RPBE predicts that CGeTi₂ MAX phase in P6₃/mmc, No. 194 (+1.5% uniaxial strain parallel to [0001]) (remark: doubtful) has a density of electronic states g(E) within roughly 0.2 eV on either side of the Fermi level of 0.430 states/eV per atom.

PBEsol gives AuGeLa in P6₃mc, No. 186 (uniaxial ε_[0001] = +1.6%, ε_⊥ = 0) (remark: doubtful) a density of electronic states g(E) within roughly 0.2 eV on either side of the Fermi level of 0.215 states/eV per atom.

PBEsol predicts that Zr2Fe in I4/mcm has a density of electronic states g(E) within roughly 0.2 eV on either side of the Fermi level of 1.010 states/eV per atom, a shear modulus (VRH average) of 31.87 GPa, a Hill-averaged Young's modulus of 88.55 GPa, a second-order elastic constant C11 of 185.7 GPa, a second-order elastic constant C12 of 147.6 GPa and a second-order elastic constant C13 of 82.61 GPa.

PW91 predicts that NiAs-type NiTe in P6₃/mmc, No. 194 has a density of electronic states g(E) within roughly 0.2 eV on either side of the Fermi level of 0.599 states/eV per atom and an avg. Fermi velocity v_F of 4.897 10⁵ m/s.

LDA predicts that CdCu in P4/mmm, No. 123 (same cell size and shape as PdCd) has a density of electronic states g(E) within roughly 0.2 eV on either side of the Fermi level of 0.260 states/eV per atom.

PBEsol gives Pt2Al3 in P-3m1 a density of electronic states g(E) within roughly 0.2 eV on either side of the Fermi level of 0.173 states/eV per atom, a direction-averaged Drude plasma frequency of 5.425 eV, a free-carrier plasma energy in the ab plane of 5.903 eV, a c-axis Drude plasma frequency of 4.313 eV, an orientationally averaged ρλ figure of merit of 17.17 10⁻¹⁶ Ω m² and a ρλ perpendicular to the c-axis of 14.48 10⁻¹⁶ Ω m².

WC gives AlB2-type B₂Nb a density of electronic states g(E) within roughly 0.2 eV on either side of the Fermi level of 0.336 states/eV per atom and an avg. Fermi velocity v_F of 8.266 10⁵ m/s.

PBEsol predicts that rock-salt CZr (-1.5% uniaxial strain parallel to [110]) has a density of electronic states g(E) within roughly 0.2 eV on either side of the Fermi level of 0.152 states/eV per atom, an avg. Fermi velocity v_F of 5.480 10⁵ m/s, a direction-averaged Drude plasma frequency of 3.183 eV, an orientationally averaged ρλ figure of merit of 31.13 10⁻¹⁶ Ω m², an energy difference ΔE with respect to the unstrained lattice of 3.674 meV/atom and a longitudinal stress in uniaxial tension (+) or compression (−) of -6.173 GPa.

PBE gives AuLi₃ in Fm3̄m, No. 225 a density of electronic states g(E) within roughly 0.2 eV on either side of the Fermi level of 0.332 states/eV per atom and an avg. Fermi velocity v_F of 7.233 10⁵ m/s.

PBEsol gives D022 Al₃Ti a density of electronic states g(E) within roughly 0.2 eV on either side of the Fermi level of 0.435 states/eV per atom, an avg. Fermi velocity v_F of 4.654 10⁵ m/s, a direction-averaged Drude plasma frequency of 4.257 eV, a free-carrier plasma energy in the ab plane of 4.363 eV, an orientationally averaged ρλ figure of merit of 14.26 10⁻¹⁶ Ω m² and a ρλ perpendicular to the c-axis of 14.07 10⁻¹⁶ Ω m².

r2SCAN gives Mo₃N₄Ru in P6̄m2, No. 187 (same cell size and shape as TaMo₃N₄) a density of electronic states g(E) within roughly 0.2 eV on either side of the Fermi level of 0.517 states/eV per atom.

r2SCAN predicts that Mo₂TaW in Cmm2, No. 35 has a density of electronic states g(E) within roughly 0.2 eV on either side of the Fermi level of 0.412 states/eV per atom, an avg. Fermi velocity v_F of 7.237 10⁵ m/s, a shear modulus (VRH average) of 117.5 GPa, a Hill-averaged Young's modulus of 307.1 GPa, a direction-averaged Drude plasma frequency of 6.796 eV and an orientationally averaged ρλ figure of merit of 9.454 10⁻¹⁶ Ω m².

PBE predicts that rock-salt SSc has a density of electronic states g(E) within roughly 0.2 eV on either side of the Fermi level of 0.543 states/eV per atom and an avg. Fermi velocity v_F of 7.150 10⁵ m/s.

PBE predicts that AlCNbTi in P6̄m2, No. 187 has a density of electronic states g(E) within roughly 0.2 eV on either side of the Fermi level of 0.348 states/eV per atom.

PBE+SOC gives rock-salt NSc in Fm3̄m, No. 225 a density of electronic states g(E) within roughly 0.2 eV on either side of the Fermi level of 0.022 states/eV per atom.

PBEsol predicts that CNbRuZr in P6̄m2, No. 187 has a density of electronic states g(E) within roughly 0.2 eV on either side of the Fermi level of 0.616 states/eV per atom, a shear modulus (VRH average) of 87.15 GPa, a Hill-averaged Young's modulus of 231.2 GPa, a second-order elastic constant C11 of 364.2 GPa, a second-order elastic constant C12 of 136.6 GPa and a second-order elastic constant C13 of 146.2 GPa.

PBEsol predicts that As₂BGa₂Sb in I4̄m2, No. 119 (remark: doubtful) has a density of electronic states g(E) within roughly 0.2 eV on either side of the Fermi level of 0.058 states/eV per atom.

PBEsol gives BaGe₂ in P3̄m1, No. 164 a density of electronic states g(E) within roughly 0.2 eV on either side of the Fermi level of 0.163 states/eV per atom, an avg. Fermi velocity v_F of 4.414 10⁵ m/s, a shear modulus (VRH average) of 30.66 GPa, a Hill-averaged Young's modulus of 76.14 GPa, a second-order elastic constant C11 of 92.41 GPa and a second-order elastic constant C12 of 27.63 GPa.

r2SCAN predicts that AlB2-type B₂Mg has a density of electronic states g(E) within roughly 0.2 eV on either side of the Fermi level of 0.219 states/eV per atom, an avg. Fermi velocity v_F of 8.731 10⁵ m/s, a direction-averaged Drude plasma frequency of 7.125 eV, a free-carrier plasma energy in the ab plane of 7.288 eV, a c-axis Drude plasma frequency of 6.787 eV and an orientationally averaged ρλ figure of merit of 9.233 10⁻¹⁶ Ω m². Experiment gives it a plasma energy of 6.3 eV (roughly, along c, from the spectral weight below 1.7 eV, at room temperature, by ellipsometry and reflectivity, on a single crystal) and a plasma energy of 6.3 eV (in the basal plane, 295 K, ellipsometry and reflectivity).

optB88-vdW predicts that CuInPt₂ in P4/mmm, No. 123 (same cell size and shape as Pt₂CuAl) has a density of electronic states g(E) within roughly 0.2 eV on either side of the Fermi level of 0.194 states/eV per atom and an avg. Fermi velocity v_F of 7.723 10⁵ m/s.

PBE predicts that fcc Cu has a density of electronic states g(E) within roughly 0.2 eV on either side of the Fermi level of 0.308 states/eV per atom and an avg. Fermi velocity v_F of 10.75 10⁵ m/s.

PBEsol gives Si₇Sn in P3m1, No. 156 (same cell size and shape as GeSi₇) a density of electronic states g(E) within roughly 0.2 eV on either side of the Fermi level of 0.110 states/eV per atom.

PBEsol predicts that L12 Ag₃Mg (remark: doubtful) has a density of electronic states g(E) within roughly 0.2 eV on either side of the Fermi level of 0.279 states/eV per atom.

r2SCAN predicts that AuY in Pm3̄m, No. 221 (same cell size and shape as YCu) has a density of electronic states g(E) within roughly 0.2 eV on either side of the Fermi level of 0.503 states/eV per atom and an avg. Fermi velocity v_F of 7.105 10⁵ m/s.